DFT results

When zinc-blende AlAs (F-43m) (-0.5% uniaxial strain along [001]) is calculated with PBE+D3(BJ), the hole mass (harmonic mean over directions) is 0.239 m_e, the energy relative to the unstrained cell is 0.132 meV/atom and the uniaxial stress, positive in tension is -0.366 GPa.

When tetragonal Na2HgS2 (I4/mmm) is calculated with mBJ (remark: doubtful), the hole mass (harmonic mean over directions) is 1.450 m_e.

We ran DFT (LDA) on CuAu-ordered InGaP2 and found that its hole mass (harmonic mean over directions) is 0.160 m_e.

We ran DFT-PBEsol on tetragonal Al2AsSb (P-4m2) (ε_biax = -0.75% in the (001) plane) and found that its hole mass (harmonic mean over directions) is 0.187 m_e, its shear modulus (Hill average) is 33.63 GPa, its Young's modulus (Hill average) is 85.82 GPa, its elastic constant C11 is 116.3 GPa and its elastic constant C12 is 26.97 GPa.

We ran DFT-r2SCAN on rock salt KBr (Fm-3m) and found that its hole mass (harmonic mean over directions) is 1.410 m_e.

We ran DFT-PBEsol on rock salt MgS and found that its hole mass (harmonic mean over directions) is 0.483 m_e and its highest zone-centre vibration of the computed cell is 306.7 cm⁻¹.

We ran DFT-PBEsol on 3C-SiC (under uniaxial strain of +2.4% in the [110] direction) and found that its hole mass (harmonic mean over directions) is 0.489 m_e, its energy relative to the unstrained cell is 7.663 meV/atom and its uniaxial stress, positive in tension is 10.23 GPa. Measurements on unstrained SiC (3C, F-43m) find a hole mass of 0.45 m_e.

We ran DFT-r2SCAN on chalcopyrite LiGaTe2 and found that its hole mass (harmonic mean over directions) is 0.373 m_e.

We ran DFT-PBEsol on cuprite Cu2O (4 GPa) and found that its hole mass (harmonic mean over directions) is 0.306 m_e, its elastic constant C11 is 156.1 GPa, its elastic constant C12 is 145.0 GPa and its elastic constant C44 is 0.22 GPa. When Cu2O (Pn-3m) at ambient pressure is measured, the hole mass is 0.56 m_e, the C12 is 100.3 GPa (pulse-echo) and the C44 is 12.1 GPa (pulse-echo). When Cu2O (cuprite, Pn-3m) at ambient pressure is measured, the C11 is 126.1 GPa (293 K).

When wurtzite ZnS (P6_3mc) (2.5 GPa) is calculated with DFT-PBE, the hole mass (harmonic mean over directions) is 0.442 m_e. As measured, ZnS (P63mc) at ambient pressure has a hole mass of 0.49 m_e (in the basal plane, top).

When tetragonal GaAl2N3 (I4/mmm) (under uniaxial strain of +2% in the [100] direction) is calculated with rev-vdW-DF2 (remark: doubtful), the hole mass (harmonic mean over directions) is 0.717 m_e.

When rhombohedral B6P (R-3m) is calculated with WC, the hole mass (harmonic mean over directions) is 0.717 m_e.

We ran GLLB-SC on zinc blende GaAs (F-43m) and found that its hole mass (harmonic mean over directions) is 0.097 m_e. In the lab, GaAs (F-43m) shows a hole mass of 0.45 m_e (zincblende).

We ran PBE+D3(BJ) on antifluorite K2Se (Fm-3m) (remark: doubtful) and found that its hole mass (harmonic mean over directions) is 8.208 m_e.

We ran DFT-PBEsol on zinc blende SiGe (+1% equibiaxial strain in (001), other strain components zero) and found that its hole mass (harmonic mean over directions) is 0.135 m_e, its energy relative to the unstrained cell is 2.432 meV/atom and its mean in-plane stress, positive in tension is 1.852 GPa.

When BN (F-43m) (at 4 GPa) is calculated with DFT-r2SCAN, the hole mass (harmonic mean over directions) is 0.502 m_e.

We ran DFT-PBEsol on trigonal YAlN2 (P3m1) and found that its hole mass (harmonic mean over directions) is 1.946 m_e, its shear modulus (Hill average) is 42.28 GPa, its Young's modulus (Hill average) is 115.1 GPa, its elastic constant C11 is 199.6 GPa and its elastic constant C12 is 93.26 GPa.

When rock-salt CaSe (Fm-3m) (-3% biaxial strain in the (001) plane) is calculated with AM05, the hole mass (harmonic mean over directions) is 0.368 m_e.

When tetragonal AlIn2P2As (I-4m2) is calculated with DFT-PBE, the hole mass (harmonic mean over directions) is 0.146 m_e.

We ran DFT-r2SCAN on tetragonal In2AlAs2Sb (I-4m2) and found that its hole mass (harmonic mean over directions) is 0.094 m_e.

When tetragonal Ga2AlAs3 (I-4m2) is calculated with PW91, the hole mass (harmonic mean over directions) is 0.128 m_e.

We ran SCC-DFTB (tight binding) on hexagonal diamond Si (2 GPa) and found that its hole mass (harmonic mean over directions) is 0.226 m_e. In the lab, Si (Fd-3m) at ambient pressure shows a hole mass of 0.537 m_e.

When rhombohedral Li4SeS (R-3m) (superlattice with a 1 + 1 repeat) is calculated with DFT-PBEsol, the hole mass (harmonic mean over directions) is 0.617 m_e, the shear modulus (Hill average) is 29.79 GPa, the Young's modulus (Hill average) is 71.13 GPa, the Poisson's ratio (Hill average) is 0.194, the longitudinal speed of sound in a polycrystal is 5.766 km/s and the transverse speed of sound in a polycrystal is 3.553 km/s.

We ran DFT-PBE on cubic MgO (Fm-3m) (under uniaxial strain of +0.8% in the [001] direction) and found that its hole mass (harmonic mean over directions) is 0.859 m_e.

We ran DFT-r2SCAN on antifluorite Rb2Se (Fm-3m) (-2.25% equibiaxial strain in (001), other strain components zero) (remark: doubtful) and found that its hole mass (harmonic mean over directions) is 2.452 m_e.

When cubic C (Fd-3m) (+1.6% strain along the [001] axis, no transverse cell relaxation) is calculated with GFN1-xTB (tight binding), the hole mass (harmonic mean over directions) is 0.425 m_e, the energy relative to the unstrained cell is 4.669 meV/atom and the uniaxial stress, positive in tension is 16.69 GPa. Experiment gives C (diamond, Fd-3m) a hole mass of 1.1 m_e (single crystal, effective mass from Hall data, natural p-type, Hall measurements).

We ran GLLB-SC on hexagonal Na3Sb (P6_3/mmc) and found that its hole mass (harmonic mean over directions) is 0.452 m_e.

We ran BLYP on cubic BAs (F-43m) (-0.8% biaxial strain in the (111) plane) and found that its hole mass (harmonic mean over directions) is 0.238 m_e, its energy relative to the unstrained cell is 1.964 meV/atom and its mean in-plane stress, positive in tension is -2.680 GPa.

We ran LAK on CsRbO6Br2 (R3m) and found that its hole mass (harmonic mean over directions) is 2.053 m_e.

When cubic ZnTe (F-43m) (ε_biax = -0.5% in the (110) plane) is calculated with RPBE, the hole mass (harmonic mean over directions) is 0.212 m_e. As measured, unstrained ZnTe (zinc blende, F-43m) has a hole mass of 0.6 m_e (single value).

We ran DFT-PBEsol on Sr2MoWO8 (I-4) and found that its hole mass (harmonic mean over directions) is 2.427 m_e, its shear modulus (Hill average) is 32.97 GPa, its Young's modulus (Hill average) is 85.78 GPa, its highest zone-centre vibration of the computed cell is 913.5 cm⁻¹, its energy of mixing from SrMoO4 and SrWO4 in the I41/a structure is 0.171 meV/atom and its Poisson's ratio (Hill average) is 0.301.

When T2-MgAl2C2 is calculated with PBE+D3(BJ), the hole mass (harmonic mean over directions) is 0.612 m_e.